DFT results

Within PBEsol, RbScIn2I6 (space group R3, No. 146) (with the lattice vectors of RbYIn2I6) is found to have a computed band gap of 1.67 eV.
Within r²SCAN+D3(BJ), 2H β-gallium selenide (+2% isotropic strain within the (10-10) plane) is found to have a computed band gap of 1.46 eV. In the lab, unstrained GaSe (P63/mmc) shows a band gap of 2.01 eV (295 K, photoluminescence peak).
Ba3La (space group Pmm2, No. 25) was studied in PBEsol, where its computed band gap equals 0.00 eV.
VCu (space group P4/mmm, No. 123) was studied in TM, where its computed band gap equals 0.00 eV.
Within RS-DDH, strontium orthogermanate (Sr2GeO4) (space group Ama2, No. 40) is found to have a computed band gap of 6.21 eV.
HfZrPtSe6 (space group P3m1, No. 156) (+2.25% [11-20]/[1-100] shear strain) was studied in HSEsol, where its computed band gap equals 0.48 eV.
Within optB86b-vdW, Ca2Au3Ga (space group Pmm2, No. 25) is found to have a computed band gap of 0.00 eV.
Within HSE06, Zr2CuH2 (space group I4/mmm) (remark: doubtful: it relaxed to a cell whose proportions differ from the given one's by over 8%) is found to have a computed band gap of 0.00 eV.
Within LDA, SrMgSn3 (space group I-4m2, No. 119) is found to have a computed band gap of 0.00 eV.
Within WC, polonium dioxide (PoO2) (space group Fm-3m, No. 225) (+3% equibiaxial strain in (001), other strain components zero) is found to have a computed band gap of 1.30 eV.
Within optB88-vdW, RbKSe (space group Pnma, No. 62) is found to have a computed band gap of 1.90 eV.
In3Te4 (space group R-3m) (+1% biaxial strain in the (0001) plane) was studied in SCAN+rVV10, where its computed band gap equals 0.00 eV.
Within PBEsol, Au2AgSn (space group Pm) (on the lattice of Au2InSn) is found to have a computed band gap of 0.00 eV.
PdMn8 (space group I4/mmm, No. 139) (with the lattice vectors of PdNi8) was studied in HSE06 (remark: doubtful: it relaxed to a cell whose proportions differ from the given one's by over 8%), where its computed band gap equals 0.00 eV.
CuGa2AsSe2 (space group I-4m2, No. 119) was studied in HISS, where its computed band gap equals 1.34 eV.
Ba3GeN (space group Pm-3m, No. 221) (with the lattice vectors of Ba3SnN) was studied in PBEsol, where its computed band gap equals 0.00 eV.
Within r²SCAN-L, SnPbAuI7 (space group P1) is found to have a computed band gap of 0.86 eV.
cuprous chromite (CuCrO2) (space group Cmcm, No. 63) (+3% uniaxial strain parallel to [100]) was studied in HSE06, where its computed band gap equals 3.23 eV. In experiments on unstrained CuCrO2 (R-3m), the band gap is 3.2 eV.
TiAg (space group Pmma, No. 51) (+2.4% isotropic strain within the (010) plane) was studied in r²SCAN, where its computed band gap equals 0.00 eV.
Within HSE12s, Zr6C2B (space group P-31m, No. 162) is found to have a computed band gap of 0.00 eV.
Al2STe2 (space group Imm2, No. 44) was studied in DD-r²SCANH, where its computed band gap equals 3.63 eV.
Within QSGW, Zn5CdO6 (space group R32, No. 155) is found to have a computed band gap of 3.34 eV.
Al2Ga2SbAs3 (space group Pmm2, No. 25) (+1.5% equibiaxial strain in (001), other strain components zero) was studied in r²SCAN-L, where its computed band gap equals 0.71 eV.
RuSn2 (space group I4/mcm, No. 140) (+1% isotropic strain within the (110) plane) was studied in HSE06, where its computed band gap equals 0.00 eV.